AlB5N6 [Amm2] / rev-vdW-DF2 / cell parameter a: 6.607 Å / cell length b: 2.593 Å / c-axis lattice parameter: 13.76 Å / ρ_calc: 2.325 g/cm³ / mean nearest-neighbor separation: 1.476 Å / shortest N–neighbor distance in the first coordination shell: 1.378 Å
delta′-NNb / PBEsol / cell parameter a: 2.957 Å / c-axis lattice parameter: 5.506 Å / ρ_calc: 8.515 g/cm³ / mean nearest-neighbor separation: 2.193 Å / shortest N–neighbor distance in the first coordination shell: 2.193 Å / longest N–neighbour distance in the first coordination sphere: 2.193 Å [experiment: a = 2.968, c = 5.548 Å (hexagonal); NNb (fcc, Fm-3m): density = 8.4 g/cm³ (298 K)]
PbSnSTe [C2/m], +0.5% uniaxial strain along [010] / PBE / cell parameter a: 14.49 Å / cell length b: 4.413 Å / c-axis lattice parameter: 7.602 Å / ρ_calc: 6.737 g/cm³ / mean nearest-neighbor separation: 3.015 Å / shortest Sn–neighbor distance in the first coordination shell: 2.901 Å
lanthanum boride (LaB6) [Pm-3m] / r2SCAN / cell parameter a: 4.153 Å / ρ_calc: 4.725 g/cm³ / mean nearest-neighbor separation: 1.860 Å [experiment: a = 4.157 Å (diffraction), density = 4.76 g/cm³ (cubic, 298 K)]
ordered Cd0.875Zn0.125S0.5Te0.5 [R3m], +1% [0001] uniaxial strain / PBEsol / cell parameter a: 4.293 Å / c-axis lattice parameter: 86.11 Å / ρ_calc: 5.404 g/cm³ / mean nearest-neighbor separation: 2.594 Å / shortest Zn–neighbor distance in the first coordination shell: 2.319 Å / longest Zn–neighbour distance in the first coordination sphere: 2.542 Å
indium gallium nitride (InGa2N3) [Cm] / PBE / cell parameter a: 12.36 Å / cell length b: 3.332 Å / c-axis lattice parameter: 7.947 Å / ρ_calc: 6.232 g/cm³ / mean nearest-neighbor separation: 1.996 Å / conventional unit cell angle β: 105.2 degrees
Mg4As2O9 [P-3c1], -2.4% biaxial strain in the (0001) plane / PBE / cell parameter a: 4.946 Å / c-axis lattice parameter: 13.87 Å / ρ_calc: 4.421 g/cm³ / mean nearest-neighbor separation: 1.883 Å / shortest Mg–neighbor distance in the first coordination shell: 1.997 Å / longest Mg–neighbour distance in the first coordination sphere: 2.195 Å
potassium iron niobium oxide (K2Fe2Nb4O13) [C2/m] / PBE+U / cell parameter a: 16.54 Å / cell length b: 3.951 Å / c-axis lattice parameter: 9.640 Å / conventional unit cell angle β: 100.3 degrees
HfSi8TaTiV [Cm] / PBEsol / cell parameter a: 15.33 Å / cell length b: 3.546 Å / c-axis lattice parameter: 7.154 Å / ρ_calc: 6.590 g/cm³ / mean nearest-neighbor separation: 2.489 Å / conventional unit cell angle β: 117.7 degrees
ZnSnSb2 [I-42d] / PBEsol / cell parameter a: 6.277 Å / c-axis lattice parameter: 12.62 Å / ρ_calc: 5.712 g/cm³ / mean nearest-neighbor separation: 2.676 Å / shortest Zn–neighbor distance in the first coordination shell: 2.625 Å / longest Zn–neighbour distance in the first coordination sphere: 2.625 Å [experiment: a = 6.273, c = 12.546 Å (chalcopyrite, 298 K), density = 5.752 g/cm³ (chalcopyrite, X-ray)]
Ba2O6SbTa [Fm-3m], at 2.5 GPa / LDA / cell parameter a: 8.360 Å / ρ_calc: 7.655 g/cm³ / mean nearest-neighbor separation: 2.186 Å / shortest Ta–neighbor distance in the first coordination shell: 1.961 Å / longest Ta–neighbour distance in the first coordination sphere: 1.961 Å / ΔV/V0: -1.564 %
HfZrTiN3 [Imm2] / PBE / cell parameter a: 3.169 Å / cell length b: 4.480 Å / c-axis lattice parameter: 9.497 Å / ρ_calc: 8.857 g/cm³ / mean nearest-neighbor separation: 2.212 Å
cesium manganese chloride (CsMnCl3) [R-3m], -3% [1-100] uniaxial strain / PBEsol (remark: not the ground state) / cell parameter a: 7.063 Å / c-axis lattice parameter: 27.09 Å / ρ_calc: 3.683 g/cm³ / mean nearest-neighbor separation: 2.698 Å / shortest Mn–neighbor distance in the first coordination shell: 2.466 Å / longest Mn–neighbour distance in the first coordination sphere: 2.526 Å [experiment: unstrained CsMnCl3 (CsMnCl3 I (rhombohedral, 9-layer), R-3m): density = 3.49 g/cm³ (X-ray density); unstrained CsMnCl3 (CsMnCl3-I, rhombohedral, R-3m): a = 7.29, c = 27.317 Å (single crystal, X-ray diffraction)]
BrCdCsI2 [Pmmm] / PBEsol / cell parameter a: 4.333 Å / cell length b: 5.453 Å / c-axis lattice parameter: 7.952 Å / ρ_calc: 5.117 g/cm³ / mean nearest-neighbor separation: 3.080 Å
tantalum tungsten titanium nitride (TaWTiN3) [Cm], +1% [010] uniaxial strain / PBE / cell parameter a: 7.546 Å / cell length b: 2.929 Å / c-axis lattice parameter: 5.741 Å / ρ_calc: 12.17 g/cm³ / mean nearest-neighbor separation: 2.165 Å / shortest Ta–neighbor distance in the first coordination shell: 2.170 Å
BaGeNi2Sn [I4mm] / PBE / cell parameter a: 4.408 Å / c-axis lattice parameter: 11.51 Å / ρ_calc: 6.623 g/cm³ / mean nearest-neighbor separation: 2.628 Å